DFT results

Au substituting for Hg in MgHgZnS3 (C2) (1 in 5) was studied in MN15 (remark: doubtful), where its computed largest eigenvalue gap in the neighborhood of the Fermi level equals 2.380 eV.
Within DFT-HSE06, GaB4P4Sb (I-4) is found to have a computed largest eigenvalue gap in the neighborhood of the Fermi level of 1.701 eV and a computed E_LUMO − E_HOMO of 1.701 eV.
A neutral Ge vacancy (site 1 of 4) in SnGeSe2 (Cm) (48-atom cell) was studied in DFT-HSE06, where its computed largest eigenvalue gap in the neighborhood of the Fermi level equals 0.211 eV and its computed E_LUMO − E_HOMO equals 0.000 eV.
Within r2SCAN-L, a neutral Se vacancy (site 3 of 3) in In4Ga2Te3Se3 (P3m1, trigonal) (36-site supercell) is found to have a computed largest eigenvalue gap in the neighborhood of the Fermi level of 0.414 eV and a computed E_LUMO − E_HOMO of 0.414 eV.
Within DFT-r2SCAN, In replacing Fe in Rb2FeSe2O6 (R-3m, rhombohedral) (sublattice concentration 1/4) is found to have a computed largest eigenvalue gap in the neighborhood of the Fermi level of 1.546 eV and a computed E_LUMO − E_HOMO of 0.000 eV.
A neutral Zn antisite on the Mn site in MnZnF4 (Pnc2, orthorhombic) (24-site supercell) was studied in r2SCAN0 (remark: not the ground state), where its computed largest eigenvalue gap in the neighborhood of the Fermi level equals 5.077 eV, its computed E_LUMO − E_HOMO equals 5.077 eV, its cell spin magnetic moment equals 15 μ_B and its maximum site-projected spin moment equals 4.478 μ_B.
Hg replacing Sc (site 1 of 4) in Sc4HfTiO10 (Cm, monoclinic) (sublattice concentration 1/12) was studied in N12, where its computed largest eigenvalue gap in the neighborhood of the Fermi level equals 2.419 eV and its computed E_LUMO − E_HOMO equals 0.405 eV.
Mg replacing Zn in RbAgZnSe2 (C2/m, monoclinic) (sublattice concentration 1/6) was studied in DFT-HSE06, where its computed largest eigenvalue gap in the neighborhood of the Fermi level equals 2.520 eV and its computed E_LUMO − E_HOMO equals 2.520 eV.
Within revM11, ZrSiO4 (I41/amd) is found to have a computed largest eigenvalue gap in the neighborhood of the Fermi level of 12.54 eV and a computed E_LUMO − E_HOMO of 12.54 eV. When it is measured, the band gap is 6.5 eV (body-centred tetragonal, approximate experimental value).
Within DFT-HSE06, Cs substituting for Ra in RaAl2Te4 (I422) (1 in 4) is found to have a computed largest eigenvalue gap in the neighborhood of the Fermi level of 2.439 eV and a computed E_LUMO − E_HOMO of 0.000 eV.
Within HISS, a neutral Br vacancy (5-fold site) in Cs5Br3I2 (C2/m, monoclinic) (30-site supercell) is found to have a computed largest eigenvalue gap in the neighborhood of the Fermi level of 4.398 eV, a computed E_LUMO − E_HOMO of 0.277 eV, a cell spin magnetic moment of 1 μ_B and a maximum site-projected spin moment of 0.028 μ_B.
MgCu2SiS4 (Pmn21, orthorhombic) was studied in ωB97X, where its computed largest eigenvalue gap in the neighborhood of the Fermi level equals 7.858 eV and its computed E_LUMO − E_HOMO equals 7.858 eV. Experiment gives MgCu2SiS4 (Pmn21) a band gap of 3.2 eV (orthorhombic).
Within DFT-HSE06, a neutral P vacancy (site 2 of 4) in InAl5P4As2 (Pm) (24-atom cell) is found to have a computed largest eigenvalue gap in the neighborhood of the Fermi level of 0.746 eV and a computed E_LUMO − E_HOMO of 0.000 eV.
Within DFT-HSE06, Co replacing Ca in CaF2 (Fm-3m, cubic) (sublattice concentration 1/8) (remark: doubtful) is found to have a computed largest eigenvalue gap in the neighborhood of the Fermi level of 6.145 eV. When undoped CaF2 (Fm-3m) is measured, the band gap is 11.8 eV (indirect).
Within DFT-PBEsol, Na3InP2O8 (C2/m, monoclinic) is found to have a computed largest eigenvalue gap in the neighborhood of the Fermi level of 3.445 eV and a computed E_LUMO − E_HOMO of 3.445 eV.
Within DFT-HSE06, S replacing Sb (site 2 of 2) in In2PSb (P1, triclinic) (sublattice concentration 1/9) is found to have a computed largest eigenvalue gap in the neighborhood of the Fermi level of 0.457 eV and a computed E_LUMO − E_HOMO of 0.000 eV.
Within RS-DDH, Ta substituting for Ti (site 2 of 2) in Sr2Ti3O8 (C2/m) (1 in 6) is found to have a computed largest eigenvalue gap in the neighborhood of the Fermi level of 3.314 eV, a computed E_LUMO − E_HOMO of 1.085 eV, a cell spin magnetic moment of 1 μ_B and a maximum site-projected spin moment of 0.683 μ_B.
Within rVV10, N replacing O in YOCl (R-3m, rhombohedral) (sublattice concentration 1/8) is found to have a computed largest eigenvalue gap in the neighborhood of the Fermi level of 2.974 eV and a computed E_LUMO − E_HOMO of 0.724 eV.
In replacing Ga in Ga2SiS (I-42d, tetragonal) (sublattice concentration 1/20) was studied in HISS, where its computed largest eigenvalue gap in the neighborhood of the Fermi level equals 2.337 eV and its computed E_LUMO − E_HOMO equals 2.337 eV.
Ti4Pt3NiGe4 (Amm2) was studied in DD-r2SCANH, where its computed largest eigenvalue gap in the neighborhood of the Fermi level equals 1.082 eV and its computed E_LUMO − E_HOMO equals 1.082 eV.
Within PBE0-1/3, Hf replacing Nb (site 2 of 4) in VNb4O12 (P1, triclinic) (sublattice concentration 1/8) is found to have a computed largest eigenvalue gap in the neighborhood of the Fermi level of 4.702 eV, a computed E_LUMO − E_HOMO of 4.702 eV, a cell spin magnetic moment of 1 μ_B and a maximum site-projected spin moment of 0.815 μ_B.
Within DFT-HSE06, La replacing Ca in CaAgTaS4 (Cmcm, orthorhombic) (sublattice concentration 1/4) is found to have a computed largest eigenvalue gap in the neighborhood of the Fermi level of 2.591 eV and a computed E_LUMO − E_HOMO of 0.000 eV.
MgCu2P2O8 (P1, triclinic) was studied in r2SCANh (remark: doubtful), where its computed largest eigenvalue gap in the neighborhood of the Fermi level equals 2.732 eV.
Within DFT-HSE06, a neutral Y vacancy (site 1 of 2) in Y3Sc4N7 (R-3m, rhombohedral) (42-site supercell) (remark: doubtful: the moment doesn't fit the electron count, so bands are partly filled on this k-mesh) is found to have a computed largest eigenvalue gap in the neighborhood of the Fermi level of 0.882 eV, a computed E_LUMO − E_HOMO of 0.000 eV, a cell spin magnetic moment of 1.5 μ_B and a maximum site-projected spin moment of 0.434 μ_B.
P replacing Se (next to 4 Zn) in HgZn3SSe3 (P1, triclinic) (sublattice concentration 1/12) was studied in TM, where its computed largest eigenvalue gap in the neighborhood of the Fermi level equals 0.806 eV and its computed E_LUMO − E_HOMO equals 0.000 eV.
Within DFT-HSE06, Cd replacing In (site 3 of 3) in In7Te10 (R32, rhombohedral) (sublattice concentration 1/14) is found to have a computed largest eigenvalue gap in the neighborhood of the Fermi level of 1.593 eV and a computed E_LUMO − E_HOMO of 0.000 eV.
Within DFT-HSE06, a neutral Cu interstitial in SrCuCrS3 (P21/m) (24-atom cell) (remark: doubtful) is found to have a computed largest eigenvalue gap in the neighborhood of the Fermi level of 0.492 eV.
Cl substituting for O (site 4 of 4) in Mg3Zn4O7 (Imm2) (1 in 14) was studied in PBEsol+D3(BJ), where its computed largest eigenvalue gap in the neighborhood of the Fermi level equals 1.623 eV and its computed E_LUMO − E_HOMO equals 0.000 eV.
Within DSH, Bi3SbSe3 (P21/m, monoclinic) is found to have a computed largest eigenvalue gap in the neighborhood of the Fermi level of 0.616 eV and a computed E_LUMO − E_HOMO of 0.616 eV.
A neutral Mo vacancy (site 2 of 2) in WMoS3Se (Imm2, orthorhombic) (24-site supercell) was studied in DFT-PBEsol, where its computed largest eigenvalue gap in the neighborhood of the Fermi level equals 0.206 eV and its computed E_LUMO − E_HOMO equals 0.000 eV.
RbLiZnO2 (C2/m) was studied in DFT-HSE06, where its computed largest eigenvalue gap in the neighborhood of the Fermi level equals 3.814 eV and its computed E_LUMO − E_HOMO equals 3.814 eV.
anti-bixbyite Mg3N2 was studied in DFT-HSE06, where its computed largest eigenvalue gap in the neighborhood of the Fermi level equals 2.777 eV and its computed E_LUMO − E_HOMO equals 2.777 eV. Experiment gives it a band gap of 2.8 eV.